First-principles data

[r²SCAN] SrCaAu2P2 (space group P-3m1): volume = 22.0 Å³ per atom
[DD-RSH-CAM] tetragonal PbTiO3 (space group P4mm), [001]–[100] shear strain: +0.75%: calculated band gap = 3.84 eV
[SCAN+rVV10] tetragonal FrInO2 (space group I-42d): mean electron mass = 0.28 electron masses
[HSE06] monoclinic Ag2B2TeSe3 (space group C2): energy of formation = -0.08 eV per atom
[PBEsol] orthorhombic W4NbC5 (space group Amm2): resistivity at 300 K = 15.0 μΩ cm
[LDA] trigonal GaAl2N3 (space group P3m1), -3% uniaxial deformation along [0001], cell otherwise fixed: calculated band gap = 3.11 eV [experiment: GaAl2N3 (alloy, P63mc): band gap 4.87 eV (film, optical transmittance and reflectance)]
[HSE06] trigonal ZrMo3Ga2C2 (space group P3m1): calculated band gap = 0.00 eV
[r²SCAN] chalcopyrite ZnSiP2 (space group I-42d), under uniaxial strain of -3% in the [110] direction: volume = 18.6 Å³ per atom
[PET-OMat-S (machine-learned potential)] hexagonal YCu3Al2 (space group P6/mmm): bulk modulus = 96 GPa
[LDA] rhombohedral Na2LiAg3C6 (space group R32), under uniaxial strain of +1.5% in the [11-20] direction: calculated band gap = 1.94 eV
[PBEsol] tetragonal La2O3 (space group P42/mcm): mean electronic relative permittivity = 4.610, long-wavelength refractive index (mean over directions) = 2.147 [experiment: La2O3 (P-3m1): electronic permittivity 4 (refractive index squared), refractive index 2.03 (at 589 nm, only one index listed)]
[PBEsol] tetragonal Al4La (space group I4/mmm), in the Mg4La lattice (remark: doubtful): Drude plasma energy (in the basal plane) = 5.024 eV, Drude plasma energy (along c) = 5.766 eV